Formula & Space group & Case & Theory & Remark & Calculated smallest valence-to-conduction band separation at the same k-point [eV] & expt. \\
\hline
RbSn2Br5 & I4/mcm, #140 & - & r2SCAN0 & - & 4.19 & optical gap = 3.2 eV (powder, optical spectroscopy) \\
HgSb4S8 & C2/c & - & optB88-vdW & - & 1.32 & - \\
Na3Sn2ClF6 & R-3c & - & r2SCAN0 & - & 5.47 & - \\
orthoferrite SmFeO3 & Pnma & - & B3LYP & 4f levels left out & 3.52 & optical gap = 2.06 eV \\
BaCu2GeS4 & P3121, #152 & r2SCAN-optimized structure & DD-r2SCANH with spin-orbit coupling & - & 2.49 & band gap = 2.47 eV (powder) \\
melilite-type Sr2CdGe2OS6 & - & - & rVV10 & - & 2.12 & band gap = 3.13 eV (tetragonal) \\
Na2In2SiS6 & Cc, #9 & - & HSE06+D3 & - & 3.50 & band gap = 3.27 eV (monoclinic) \\
marcasite-type OsP2 & Pnnm, #58 & r2SCAN-optimized structure & QSGW & - & 1.74 & - \\
SrTa2O6 & Pnma, #62 & - & r2SCAN+rVV10, corrected for spin-orbit coupling & - & 3.84 & band gap = 4.4 eV (orthorhombic) \\
scheelite CaWO4 & - & r2SCAN-optimized structure & DD-r2SCANH with spin-orbit coupling & - & 6.98 & - \\
CaSiN2 & Pbca, #61 & r2SCAN-optimized structure & G0W0 from HSE06 & - & 5.55 & optical gap = 4.16 eV (orthorhombic, powder, diffuse reflection spectrum) \\
sperrylite (PtAs2) & - & r2SCAN-optimized structure & DD-RSH-CAM & - & 1.16 & - \\
Zn2SiO4-I & - & - & DFT-HSE06 & - & 4.78 & band gap = 5.4 eV (willemite) \\
iseite (Mn2Mo3O8) & - & - & r2SCANh & - & 2.18 & - \\
oldhamite (CaS) & - & - & HSEsol & - & 4.17 & smallest direct gap = 5.3 eV \\
LaSbS2Br2 & P21/c & - & r2SCAN0 & - & 4.09 & - \\
alpha-CsPbCl3 & - & geometry optimized at the r²SCAN+rVV10 level & r2SCAN0 & - & 3.55 & - \\
delafossite CuInO2 & R-3m, #166 & - & PBE0 & - & 3.40 & - \\
Tl2Hg3Se4 & C2/c, #15 & geometry optimized at the r²SCAN+rVV10 level & HISS & - & 2.25 & optical gap = 1.57 eV (at an unstated temperature) \\
Rb2ZrF6 & P-3m1 & - & r2SCAN+D3 & - & 7.61 & - \\
cubic BaSnO3 & - & r2SCAN-optimized structure & G0W0 from HSE06 & - & 3.86 & smallest direct gap = 3.1 eV (cubic perovskite, single crystal, optical transmission) \\
Pb5S2I6 & C2/m & - & B3LYP & it relaxed far from the starting structure & 3.15 & band gap = 1.73 eV (diffuse reflectance) \\
alpha-P4S3 & Pnma, #62 & - & DFT-HSE06 & it relaxed far from the starting structure & 3.79 & - \\
InF3 & R-3c, #167 & r2SCAN-optimized structure & LC-ωPBE & - & 12.20 & band gap = 8.2 eV \\